PBE gives Cd2MgO4Sn in #25 a lattice constant a of 3.578 Å, a lattice constant b of 7.468 Å, a lattice constant c of 4.911 Å, a density of 5.464 g/cm³, a mean distance to the nearest neighbour of 2.091 Å and a shortest distance from Sn to its first shell of neighbours of 2.187 Å. PBEsol predicts that L11 CuNi in #166 has a mean Fermi velocity of 3.476 10⁵ m/s. PBEsol predicts that MgO4Zn3 in #25 ((001) in-plane biaxial strain of -1%) (remark: without LO-TO splitting) has a top optical phonon of 556 cm⁻¹. SevenNet-l3i5 (machine-learned potential) predicts that a two-dimensional (2D) nanosheet of BiCoSbTe4 has an energy of formation of -0.1 eV per atom. LDA gives MoSi in #198 (remark: doubtful: it includes the strain energy of another functional's geometry) an energy of formation of -0.4 eV per atom. GW (G₀W₀@PBE) predicts that InN2Sc in #166 has a theoretical band gap of 2.9 eV. rSCAN predicts that O7ScSi2Y in #5 ((010) in-plane biaxial strain of +3%) has a theoretical smallest direct gap of 5.508 eV. LDA predicts that Ba2PTaO6 in P4/mmm has an elastic constant C33 of 190.2 GPa, an elastic constant C44 of 96.13 GPa, a Poisson's ratio (Hill average) of 0.247, a longitudinal speed of sound in a polycrystal of 6.184 km/s, a transverse speed of sound in a polycrystal of 3.583 km/s and an elastic Debye temperature of 502.7 K. PBE predicts that BiLaO6Sc2 in #123 has a mean electron mass of 0.86 electron masses. PBE gives AlGaIn2S6 in #187 an elastic constant C33 of 136.7 GPa, an elastic constant C44 of 37.78 GPa, a Poisson's ratio (Hill average) of 0.327, a longitudinal speed of sound in a polycrystal of 5.304 km/s, a transverse speed of sound in a polycrystal of 2.691 km/s and an elastic Debye temperature of 323.2 K. MACE-MPA-0 (machine-learned potential) gives Al2AsSb in #160 (-3% uniaxial deformation along [0001]) an energy relative to the unstrained cell of 7.181 meV/atom and a uniaxial stress, positive in tension of -2.910 GPa. GFN1-xTB (tight binding) gives AlAsGa2P2 in #156 a volume of 22 Å³ per atom. GW (G₀W₀@PBEsol) predicts that anti-La2O3-type Mg3Sb2 ((0001) in-plane biaxial strain of -1.5%) has a theoretical band gap of 0.6 eV. In experiments on unstrained Mg3Sb2 (α, P-3m1), the band gap is 0.82 eV (298 K). PBE gives AlInP2 in #156 (remark: without LO-TO splitting) a top optical phonon of 401 cm⁻¹. PBEsol gives LaNbO6Pb2 in #225 a mean electron mass of 0.28 electron masses. r2SCAN predicts that MoP2 in #36 has a lattice constant a of 3.163 Å, a lattice constant b of 11.19 Å, a lattice constant c of 4.999 Å, a density of 5.925 g/cm³, a mean distance to the nearest neighbour of 2.263 Å and a shortest distance from Mo to its first shell of neighbours of 2.482 Å. When it is measured, a = 3.145, b = 11.184, c = 4.984 Å (X-ray powder diffraction, on the paper's own axes). PBE+U gives Ca3FeO6Rh in #167 a net moment of 0.0 μB per atom. PET-OMAD-S (machine-learned potential) gives a two-dimensional (2D) nanosheet of InS (uniaxial strain ε_xx = +4.5%, x ∥ shortest lattice vector) an energy relative to the unstrained cell of 9.068 meV/atom and a uniaxial stress, positive in tension of 1.986 N/m. vdW-DF-cx gives InN8Sc6Y in #65 a volume of 12 Å³ per atom. r2SCAN predicts that C2WZr in #25 (-3% [001] uniaxial strain, lateral dimensions fixed) has a density of states within about 0.2 eV of the Fermi level of 0.659 states/eV per atom, a mean Fermi velocity of 3.212 10⁵ m/s, an energy relative to the unstrained cell of 16.31 meV/atom and a uniaxial stress, positive in tension of -14.85 GPa. PBEsol gives a two-dimensional (2D) nanosheet of MoS2 a mean in-plane Young's modulus of the sheet of 132.9 N/m. WC gives rutile O2Ti in #136 (remark: without LO-TO splitting) a top optical phonon of 803 cm⁻¹. When it is measured, the highest zone-centre phonon is 826 cm⁻¹ (rutile, Raman). PBEsol predicts that Co5Fe9Ni2 in #123 (-2.4% uniaxial deformation along [100]) has a net moment of 2.1 μB per atom. PBE gives YAlN2 in P3m1 (-1.6% biaxial strain in the (0001) plane) a theoretical band gap of 2.0 eV. PBEsol gives Co3NPb in #221 a bulk modulus of 172 GPa. r2SCAN predicts that Pt2SiSn in #31 ((001) in-plane biaxial strain of +1%) has a longest distance from Pt to its first shell of neighbours of 2.984 Å and a strain normal to the (001) plane of -1.016 %. PBE gives CoGe2HfSi2 in #160 ((11-20) in-plane biaxial strain of -1%) a density of states within about 0.2 eV of the Fermi level of 0.281 states/eV per atom, an energy relative to the unstrained cell of 2.478 meV/atom and a mean in-plane stress, positive in tension of -2.390 GPa. r2SCAN predicts that CaCoO6Si2 pyroxene (non-spin-polarized) (remark: doubtful) has an energy relative to the ferromagnetic start of 1305 meV per Co atom. MACE-MPA-0+D3(BJ) (machine-learned potential) predicts that Hf3ZrO8 in P-43m has a volume of 11 Å³ per atom. PET-MAD-S 1.6 (machine-learned potential) predicts that HfO4Sn in #65 (remark: without LO-TO splitting) has a top optical phonon of 779 cm⁻¹. SevenNet-l3i5 (machine-learned potential) predicts that Al2BaHfO6 in #44 has a volume of 11 Å³ per atom. r2SCAN predicts that InTlS2-III in P63/mmc has a density of 6.583 g/cm³, a mean distance to the nearest neighbour of 2.792 Å, a lattice constant a of 3.863 Å, a lattice constant c of 14.96 Å and a mean distance from the In site to its 6 nearest neighbours of 2.655 Å. Measurements on InTlS2 (P63/mmc) find a = 3.83, c = 14.88 Å (diffraction).